Computed values

At the r2SCAN level, zircon-type yttrium orthoarsenate shows a lattice thermal conductivity κa at 300 K from r2SCAN BTE calculations of 11.10 W/(m·K), a b-axis lattice thermal conductivity at 300 K from the Boltzmann transport equation with r2SCAN of 11.10 W/(m·K), a lattice thermal conductivity along the c axis at 300 K (BTE, r2SCAN) of 17.96 W/(m·K), a phonon mean-free-path at a normalised accumulated thermal conductivity of 0.5 at 300 K (Peierls–Boltzmann equation, r²SCAN) of 36.6 nm, a directionally averaged lattice thermal conductivity κl at 300 K for a monoisotopic composition (Peierls–Boltzmann equation, r2SCAN) of 13.40 W/(m·K) and a four-phonon (4ph) share of scattering among the phonons responsible for heat transport at 300 K from the Peierls–Boltzmann equation in r2SCAN of 5.7 %.
At the r2SCAN level, CaAg2SnS4 (space group P-42m) shows a lattice thermal conductivity κa at 300 K from r2SCAN BTE calculations of 0.78 W/(m·K), a b-axis lattice thermal conductivity at 300 K from the Boltzmann transport equation with r2SCAN of 0.78 W/(m·K), a lattice thermal conductivity along the c axis at 300 K (BTE, r2SCAN) of 0.57 W/(m·K), a phonon mean-free-path at a normalised accumulated thermal conductivity of 0.5 at 300 K (Peierls–Boltzmann equation, r²SCAN) of 4.0 nm, a directionally averaged lattice thermal conductivity κl at 300 K for a monoisotopic composition (Peierls–Boltzmann equation, r2SCAN) of 0.71 W/(m·K) and a four-phonon (4ph) share of scattering among the phonons responsible for heat transport at 300 K from the Peierls–Boltzmann equation in r2SCAN of 37.1 %.
At the r2SCAN+rVV10 level, SnSi2S6 (space group C2/c) shows a lattice thermal conductivity κa at 300 K from r2SCAN BTE calculations of 3.08 W/(m·K), a b-axis lattice thermal conductivity at 300 K from the Boltzmann transport equation with r2SCAN of 2.65 W/(m·K), a lattice thermal conductivity along the c axis at 300 K (BTE, r2SCAN) of 2.71 W/(m·K), a phonon mean-free-path at a normalised accumulated thermal conductivity of 0.5 at 300 K (Peierls–Boltzmann equation, r²SCAN) of 49.6 nm, a directionally averaged lattice thermal conductivity κl at 300 K for a monoisotopic composition (Peierls–Boltzmann equation, r2SCAN) of 2.86 W/(m·K) and a four-phonon (4ph) share of scattering among the phonons responsible for heat transport at 300 K from the Peierls–Boltzmann equation in r2SCAN of 11.5 %.
According to r2SCAN, InO (indium(II) oxide) (space group I4/mmm) has a lattice thermal conductivity κa at 300 K from r2SCAN BTE calculations of 25.16 W/(m·K), a b-axis lattice thermal conductivity at 300 K from the Boltzmann transport equation with r2SCAN of 25.16 W/(m·K), a lattice thermal conductivity along the c axis at 300 K (BTE, r2SCAN) of 20.37 W/(m·K), a phonon mean-free-path at a normalised accumulated thermal conductivity of 0.5 at 300 K (Peierls–Boltzmann equation, r²SCAN) of 122.0 nm, a directionally averaged lattice thermal conductivity κl at 300 K for a monoisotopic composition (Peierls–Boltzmann equation, r2SCAN) of 23.59 W/(m·K) and a four-phonon (4ph) share of scattering among the phonons responsible for heat transport at 300 K from the Peierls–Boltzmann equation in r2SCAN of 6.1 %.
According to r2SCAN+rVV10, BiSe2 (space group C2/m) has a lattice thermal conductivity κa at 300 K from r2SCAN BTE calculations of 1.08 W/(m·K), a b-axis lattice thermal conductivity at 300 K from the Boltzmann transport equation with r2SCAN of 1.97 W/(m·K), a lattice thermal conductivity along the c axis at 300 K (BTE, r2SCAN) of 0.74 W/(m·K), a phonon mean-free-path at a normalised accumulated thermal conductivity of 0.5 at 300 K (Peierls–Boltzmann equation, r²SCAN) of 15.8 nm, a directionally averaged lattice thermal conductivity κl at 300 K for a monoisotopic composition (Peierls–Boltzmann equation, r2SCAN) of 1.18 W/(m·K) and a four-phonon (4ph) share of scattering among the phonons responsible for heat transport at 300 K from the Peierls–Boltzmann equation in r2SCAN of 12.4 %.
At the r2SCAN level, lutetium orthoaluminate perovskite shows a lattice thermal conductivity κa at 300 K from r2SCAN BTE calculations of 10.35 W/(m·K), a b-axis lattice thermal conductivity at 300 K from the Boltzmann transport equation with r2SCAN of 11.58 W/(m·K), a lattice thermal conductivity along the c axis at 300 K (BTE, r2SCAN) of 11.50 W/(m·K), a phonon mean-free-path at a normalised accumulated thermal conductivity of 0.5 at 300 K (Peierls–Boltzmann equation, r²SCAN) of 87.9 nm, a directionally averaged lattice thermal conductivity κl at 300 K for a monoisotopic composition (Peierls–Boltzmann equation, r2SCAN) of 11.18 W/(m·K) and a four-phonon (4ph) share of scattering among the phonons responsible for heat transport at 300 K from the Peierls–Boltzmann equation in r2SCAN of 5.6 %. Experimentally, LuAlO3 (Pnma) has a thermal conductivity of 11 W/(m K) (perovskite, 298 K, undoped, average of literature values) and a thermal conductivity of 11 W/(m K) (perovskite, single crystal, 298 K, undoped, approximate average of literature data).
At the r2SCAN level, LiNbO3-type ZnSnO3 (space group R3c) shows a lattice thermal conductivity κa at 300 K from r2SCAN BTE calculations of 7.70 W/(m·K), a b-axis lattice thermal conductivity at 300 K from the Boltzmann transport equation with r2SCAN of 7.70 W/(m·K), a lattice thermal conductivity along the c axis at 300 K (BTE, r2SCAN) of 8.80 W/(m·K), a phonon mean-free-path at a normalised accumulated thermal conductivity of 0.5 at 300 K (Peierls–Boltzmann equation, r²SCAN) of 63.0 nm, a directionally averaged lattice thermal conductivity κl at 300 K for a monoisotopic composition (Peierls–Boltzmann equation, r2SCAN) of 8.16 W/(m·K) and a four-phonon (4ph) share of scattering among the phonons responsible for heat transport at 300 K from the Peierls–Boltzmann equation in r2SCAN of 12.5 %.
According to r2SCAN, rutile GeO2 (space group P42/mnm) has a lattice thermal conductivity κa at 300 K from r2SCAN BTE calculations of 39.01 W/(m·K), a b-axis lattice thermal conductivity at 300 K from the Boltzmann transport equation with r2SCAN of 39.01 W/(m·K), a lattice thermal conductivity along the c axis at 300 K (BTE, r2SCAN) of 62.27 W/(m·K), a phonon mean-free-path at a normalised accumulated thermal conductivity of 0.5 at 300 K (Peierls–Boltzmann equation, r²SCAN) of 61.9 nm, a directionally averaged lattice thermal conductivity κl at 300 K for a monoisotopic composition (Peierls–Boltzmann equation, r2SCAN) of 49.35 W/(m·K) and a four-phonon (4ph) share of scattering among the phonons responsible for heat transport at 300 K from the Peierls–Boltzmann equation in r2SCAN of 2.0 %. In experiments on GeO2 (P42/mnm), the thermal conductivity is 52.9 W/(m K) (film, 1100 nm, along c, 300 K, time-domain thermoreflectance).
At the r2SCAN level, Cd2As3I (space group C2/c) shows a lattice thermal conductivity κa at 300 K from r2SCAN BTE calculations of 1.60 W/(m·K), a b-axis lattice thermal conductivity at 300 K from the Boltzmann transport equation with r2SCAN of 1.47 W/(m·K), a lattice thermal conductivity along the c axis at 300 K (BTE, r2SCAN) of 1.54 W/(m·K), a phonon mean-free-path at a normalised accumulated thermal conductivity of 0.5 at 300 K (Peierls–Boltzmann equation, r²SCAN) of 57.0 nm, a directionally averaged lattice thermal conductivity κl at 300 K for a monoisotopic composition (Peierls–Boltzmann equation, r2SCAN) of 1.51 W/(m·K) and a four-phonon (4ph) share of scattering among the phonons responsible for heat transport at 300 K from the Peierls–Boltzmann equation in r2SCAN of 16.2 %.
At the r2SCAN+rVV10 level, Pb3SnTe4 (space group R3m) shows a lattice thermal conductivity κa at 300 K from r2SCAN BTE calculations of 1.58 W/(m·K), a b-axis lattice thermal conductivity at 300 K from the Boltzmann transport equation with r2SCAN of 1.58 W/(m·K), a lattice thermal conductivity along the c axis at 300 K (BTE, r2SCAN) of 1.56 W/(m·K), a phonon mean-free-path at a normalised accumulated thermal conductivity of 0.5 at 300 K (Peierls–Boltzmann equation, r²SCAN) of 4.9 nm, a directionally averaged lattice thermal conductivity κl at 300 K for a monoisotopic composition (Peierls–Boltzmann equation, r2SCAN) of 1.58 W/(m·K) and a four-phonon (4ph) share of scattering among the phonons responsible for heat transport at 300 K from the Peierls–Boltzmann equation in r2SCAN of 20.7 %.
According to r2SCAN, ZrSi2O6 (space group C2/c) has a lattice thermal conductivity κa at 300 K from r2SCAN BTE calculations of 8.19 W/(m·K), a b-axis lattice thermal conductivity at 300 K from the Boltzmann transport equation with r2SCAN of 8.11 W/(m·K), a lattice thermal conductivity along the c axis at 300 K (BTE, r2SCAN) of 12.09 W/(m·K), a phonon mean-free-path at a normalised accumulated thermal conductivity of 0.5 at 300 K (Peierls–Boltzmann equation, r²SCAN) of 39.7 nm, a directionally averaged lattice thermal conductivity κl at 300 K for a monoisotopic composition (Peierls–Boltzmann equation, r2SCAN) of 9.31 W/(m·K) and a four-phonon (4ph) share of scattering among the phonons responsible for heat transport at 300 K from the Peierls–Boltzmann equation in r2SCAN of 13.8 %.
According to r2SCAN+rVV10, RbSn3As3 (space group Pnma) has a lattice thermal conductivity κa at 300 K from r2SCAN BTE calculations of 0.89 W/(m·K), a b-axis lattice thermal conductivity at 300 K from the Boltzmann transport equation with r2SCAN of 3.50 W/(m·K), a lattice thermal conductivity along the c axis at 300 K (BTE, r2SCAN) of 0.45 W/(m·K), a phonon mean-free-path at a normalised accumulated thermal conductivity of 0.5 at 300 K (Peierls–Boltzmann equation, r²SCAN) of 18.4 nm, a directionally averaged lattice thermal conductivity κl at 300 K for a monoisotopic composition (Peierls–Boltzmann equation, r2SCAN) of 1.65 W/(m·K) and a four-phonon (4ph) share of scattering among the phonons responsible for heat transport at 300 K from the Peierls–Boltzmann equation in r2SCAN of 11.8 %.
At the r2SCAN+rVV10 level, CsPrCdTe3 (space group Cmcm) shows a lattice thermal conductivity κa at 300 K from r2SCAN BTE calculations of 1.37 W/(m·K), a b-axis lattice thermal conductivity at 300 K from the Boltzmann transport equation with r2SCAN of 0.39 W/(m·K), a lattice thermal conductivity along the c axis at 300 K (BTE, r2SCAN) of 0.87 W/(m·K), a phonon mean-free-path at a normalised accumulated thermal conductivity of 0.5 at 300 K (Peierls–Boltzmann equation, r²SCAN) of 13.8 nm, a directionally averaged lattice thermal conductivity κl at 300 K for a monoisotopic composition (Peierls–Boltzmann equation, r2SCAN) of 0.88 W/(m·K) and a four-phonon (4ph) share of scattering among the phonons responsible for heat transport at 300 K from the Peierls–Boltzmann equation in r2SCAN of 13.3 %.
At the r2SCAN level, stannite CuZn2GaSe4 (space group I-42m) shows a lattice thermal conductivity κa at 300 K from r2SCAN BTE calculations of 9.13 W/(m·K), a b-axis lattice thermal conductivity at 300 K from the Boltzmann transport equation with r2SCAN of 9.13 W/(m·K), a lattice thermal conductivity along the c axis at 300 K (BTE, r2SCAN) of 9.93 W/(m·K), a phonon mean-free-path at a normalised accumulated thermal conductivity of 0.5 at 300 K (Peierls–Boltzmann equation, r²SCAN) of 143.3 nm, a directionally averaged lattice thermal conductivity κl at 300 K for a monoisotopic composition (Peierls–Boltzmann equation, r2SCAN) of 9.56 W/(m·K) and a four-phonon (4ph) share of scattering among the phonons responsible for heat transport at 300 K from the Peierls–Boltzmann equation in r2SCAN of 13.2 %.
At the r2SCAN level, Na5UO5 (space group C2/m) (remark: without scattering by spins) shows a lattice thermal conductivity κa at 300 K from r2SCAN BTE calculations of 5.57 W/(m·K), a b-axis lattice thermal conductivity at 300 K from the Boltzmann transport equation with r2SCAN of 6.52 W/(m·K), a lattice thermal conductivity along the c axis at 300 K (BTE, r2SCAN) of 4.77 W/(m·K), a directionally averaged lattice thermal conductivity κl at 300 K for a monoisotopic composition (Peierls–Boltzmann equation, r2SCAN) of 5.51 W/(m·K) and a lattice thermal conductivity along the most conductive direction at 300 K (BTE, r2SCAN) of 6.52 W/(m·K).
According to r2SCAN, Gd3InO6 (space group R-3) (remark: without scattering by spins) has a lattice thermal conductivity κa at 300 K from r2SCAN BTE calculations of 11.11 W/(m·K), a b-axis lattice thermal conductivity at 300 K from the Boltzmann transport equation with r2SCAN of 11.11 W/(m·K), a lattice thermal conductivity along the c axis at 300 K (BTE, r2SCAN) of 9.68 W/(m·K), a directionally averaged lattice thermal conductivity κl at 300 K for a monoisotopic composition (Peierls–Boltzmann equation, r2SCAN) of 10.70 W/(m·K) and a lattice thermal conductivity along the most conductive direction at 300 K (BTE, r2SCAN) of 11.11 W/(m·K).